Q: What does MACE-MPA-0 (machine-learned potential) give for SrCuFeO3 [Amm2]?
A: The volume is 14.1 Å^3/atom.

Task: estimate the GGA-PBE result for Sn₂KRbO₃ [R-3m, rhombohedral].
Answer: volume 23.5 Å^3/atom

Q: What does MACE-MPA-0 (machine-learned potential) give for Ni₆Co₃RuFe₂ [Cm, monoclinic]?
A: The volume is 11.4 Å^3/atom.

Task: estimate the SevenNet-0 (machine-learned potential) result for Nb2AsP [Imm2].
Answer: volume 17.2 Å^3/atom

Task: estimate the GGA-PBE result for AlSc₃YN₅ [Imm2, orthorhombic].
Answer: volume 11.6 Å^3/atom

Task: estimate the GGA-PBEsol result for Ba₅P₄ [Pnma, orthorhombic].
Answer: volume 31.7 Å^3/atom
Measurements on it find a volume of 32.10 Å³/atom (diffraction).

Q: What does GGA-PBE give for CaF2 [Fm-3m]?
A: The volume is 14.2 Å^3/atom.
Measurements on it find a volume of 13.50 Å³/atom (100 K, diffraction).

Q: What does MACE-MPA-0 (machine-learned potential) give for Ga₂LiNaCs₄Cl₁₂ [R3m, rhombohedral]?
A: The volume is 29.2 Å^3/atom.

Task: estimate the GGA-PBEsol result for GaBNSb [P3m1].
Answer: volume 15.0 Å^3/atom

Q: What does GGA-PBEsol give for CoMn [Pm-3m, cubic]?
A: The volume is 11.1 Å^3/atom.

Q: What does PET-OMAD-S (machine-learned potential) give for Cs3K [Fm-3m]?
A: The volume is 97.3 Å^3/atom.

Q: What does GGA-PBEsol give for CoMgF₄ [Cmmm, orthorhombic]?
A: The volume is 11.3 Å^3/atom.

Task: estimate the WC result for TiHfGe₂O₈ [I-4m2, tetragonal].
Answer: volume 11.1 Å^3/atom

Task: estimate the r²SCAN+D4 result for chalcopyrite AGS.
Answer: volume 21.2 Å^3/atom
When it is measured, the volume is 21.30 Å³/atom (diffraction).

Q: What does PBE+D3(BJ) give for zirconium ditelluride [P-3m1, trigonal]?
A: The volume is 28.1 Å^3/atom.

Task: estimate the PET-OMat-S (machine-learned potential) result for NiCo₂Si₆ [Immm, orthorhombic].
Answer: volume 12.9 Å^3/atom

Task: estimate the PET-OMAD-S (machine-learned potential) result for Al₃GaIn₂N₆ [P31m, trigonal].
Answer: volume 12.2 Å^3/atom

Task: estimate the GGA-PBEsol result for ordered Si₀.₅Sn₀.₅ [R-3m, rhombohedral].
Answer: volume 26.7 Å^3/atom

Q: What does PET-MAD-S 1.6 (machine-learned potential) give for tantalum monocarbide [F-43m, cubic]?
A: The volume is 14.0 Å^3/atom.
As measured, TaC (Fm-3m) has a volume of 11.04 Å³/atom (diffraction).

Q: What does PET-OMat-S (machine-learned potential) give for ordered Zr₀.₅Ti₀.₅O₂ [P2₁2₁2, orthorhombic]?
A: The volume is 11.6 Å^3/atom.

Task: estimate the GGA-PBEsol result for Ni2GeSi [Pmc21].
Answer: volume 12.5 Å^3/atom

Task: estimate the r2SCAN meta-GGA result for ZrSSe [Imma, orthorhombic].
Answer: volume 25.2 Å^3/atom

Task: estimate the SevenNet-0 (machine-learned potential) result for hexagonal gadolinium(III) oxide.
Answer: volume 14.5 Å^3/atom
In the lab, Gd2O3 (Ia-3) shows a volume of 15.80 Å³/atom (293 K, diffraction).

Task: estimate the PET-OMAD-S (machine-learned potential) result for In₄P₃N [P-43m, cubic].
Answer: volume 22.6 Å^3/atom

Task: estimate the PET-MAD-S 1.6 (machine-learned potential) result for Al₂Ga₃InP₂As₄ [Pm, monoclinic].
Answer: volume 22.9 Å^3/atom

Task: estimate the MACE-MPA-0 (machine-learned potential) result for HfGe₃Si₄O₁₆ [P1, triclinic].
Answer: volume 17.3 Å^3/atom

Q: What does PET-OMat-S (machine-learned potential) give for PtNiCo₂B₂ [Fmm2, orthorhombic]?
A: The volume is 9.7 Å^3/atom.

Q: What does GGA-PBEsol give for ceria (CeO2) [Fm-3m]?
A: The volume is 13.1 Å^3/atom.
When it is measured, the volume is 13.20 Å³/atom (diffraction).

Task: estimate the RPBE result for WZ aluminum arsenide.
Answer: volume 24.2 Å^3/atom
Experimentally, AlAs (F-43m) has a volume of 22.67 Å³/atom (diffraction).

Q: What does MACE-MPA-0+D3(BJ) (machine-learned potential) give for AlGa3B4N4As4 [P-6m2]?
A: The volume is 14.5 Å^3/atom.

Task: estimate the PET-OMAD-S (machine-learned potential) result for GaAlP2 [R3m].
Answer: volume 20.3 Å^3/atom

Q: What does PBE+D3(BJ) give for VHf₃Se₈ [C2/m, monoclinic] (remark: doubtful)?
A: The volume is 22.7 Å^3/atom.